cadmium orthosilicate (Cd2SiO4) (I4/mmm, No. 139) by TM → theoretical VBM–CBM gap 0.70 eV
Ga5P2AsSb2 (I-4m2, No. 119) by hybrid DFT (HSE06) → theoretical VBM–CBM gap 1.05 eV
bismuth scandium oxide BiSc3O6 (R-3, No. 148) by DFT (LDA) → theoretical VBM–CBM gap 2.86 eV
Cs2ZnSnTeSe3 (Cm, No. 8) by hybrid DFT (HSE06) → theoretical VBM–CBM gap 2.39 eV
barium vanadium manganese phosphide BaVMnP2 (I-4m2, No. 119) by hybrid DFT (HSE06) (remark: doubtful) → theoretical VBM–CBM gap 0.00 eV
Co-Ag-Ni compound Co2AgNi5 (P2, No. 3), ε_biax = +1.5% in the (001) plane by BLYP → theoretical VBM–CBM gap 0.00 eV
PtSn4 (Ccce), +0.75% shear strain between [010] and [001] by DFT (r2SCAN) → theoretical VBM–CBM gap 0.00 eV; vs experimental value: unstrained PtSn4 (orthorhombic PtSn4 type, Ccce): band gap = 0 eV (metallic, no gap)
B3N2P (Fmm2, No. 42) by HSE06+D3(BJ) → theoretical VBM–CBM gap 1.24 eV
Ga4Al2As3Sb3 (P3m1, No. 156), (0001) plane strained biaxially by +3%, remaining dimensions unchanged by PBEsol+D3(BJ) → theoretical VBM–CBM gap 0.00 eV
Cr-Ru-Ir compound Cr4RuIr4 (Imm2, No. 44) by LDA (VWN) → theoretical VBM–CBM gap 0.00 eV
Fe-Co-Ni compound FeCoNi6 (Cmcm, No. 63), ε_biax = +1% in the (010) plane by DFT (PBEsol) → theoretical VBM–CBM gap 0.00 eV
Ni-Cu-In compound Ni2CuIn4 (R-3m, No. 166), same cell size and shape as Ni2CuSn4 by hybrid DFT (HSE06) → theoretical VBM–CBM gap 0.00 eV
cobalt digermanide (CoGe2) (C2/m, No. 12) by HISS → theoretical VBM–CBM gap 0.00 eV; vs experimental value: CoGe2 (phase not stated): band gap = 0 eV (metallic, no gap)
cesium aluminum sulfide CsAlS2 (C2/c, No. 15), uniaxial [010] strain of -1.5% by DFT (r2SCAN) → theoretical VBM–CBM gap 4.13 eV
TiSi2C3 (P3m1, No. 156) by rev-vdW-DF2 → theoretical VBM–CBM gap 0.00 eV
C40 WAl2 by hybrid DFT (HSE06) → theoretical VBM–CBM gap 0.00 eV
Ca2Al3GaTe8 (C2) by TASK → theoretical VBM–CBM gap 2.84 eV
V2MoSeTe5 (Cm, No. 8) by PBEsol+DMFT → theoretical VBM–CBM gap 0.00 eV
Sc2C (P-3m1), -0.75% biaxial strain in the (0001) plane by DFT (LDA) → theoretical VBM–CBM gap 0.00 eV
cesium indium chromium bromide Cs2InCrBr6 (Fm-3m, No. 225) by PBEsol+DMFT (remark: not the ground state) → theoretical VBM–CBM gap 1.02 eV
barium calcium titanium oxide BaCaTi2O6 (Pmm2, No. 25), ε_biax = -2.4% in the (100) plane by PBE0+SOC → theoretical VBM–CBM gap 4.26 eV
rubidium manganese sulfide RbMnS2 (I-4m2, No. 119), same cell size and shape as RbMnSe2 by hybrid DFT (HSE06) → theoretical VBM–CBM gap 0.00 eV
calcium selenide CaSe2 (Pnnm, No. 58) by DFT (LDA) → theoretical VBM–CBM gap 1.35 eV
Ru3Co3Ni (I4mm) by HSEsol → theoretical VBM–CBM gap 0.00 eV
Hf2Zr2C3O (R-3m, No. 166), pressurized to 10 GPa by hybrid DFT (HSE06) → theoretical VBM–CBM gap 0.00 eV
Ca-Rh-In-Sn compound CaRhInSn (Cmc2_1, No. 36), pressurized to 2 GPa by DFT (r2SCAN) → theoretical VBM–CBM gap 0.00 eV
vanadium silicide V2Si (I4/mmm, No. 139) by hybrid DFT (HSE06) → theoretical VBM–CBM gap 0.00 eV
Cu2In2SiGeSe8 (C2, No. 5) by B3PW91 → theoretical VBM–CBM gap 2.19 eV
WMoRuCu (Pmm2), at 10 GPa by DFT (LDA) → theoretical VBM–CBM gap 0.00 eV
CaAgTeF (P4/nmm, No. 129), uniaxial [001] strain of -0.5% by AM05 → theoretical VBM–CBM gap 1.26 eV
silver cadmium gallium sulfide AgCd2GaS4 (I-42m, No. 121) by SCAN+rVV10 → theoretical VBM–CBM gap 1.32 eV; vs experimental value: AgCd2GaS4 (orthorhombic): optical gap = 2.15 eV (300 K, n-type)
Mg-Pd-Cu compound Mg4Pd3Cu (Fmmm, No. 69) by HSE12s → theoretical VBM–CBM gap 0.00 eV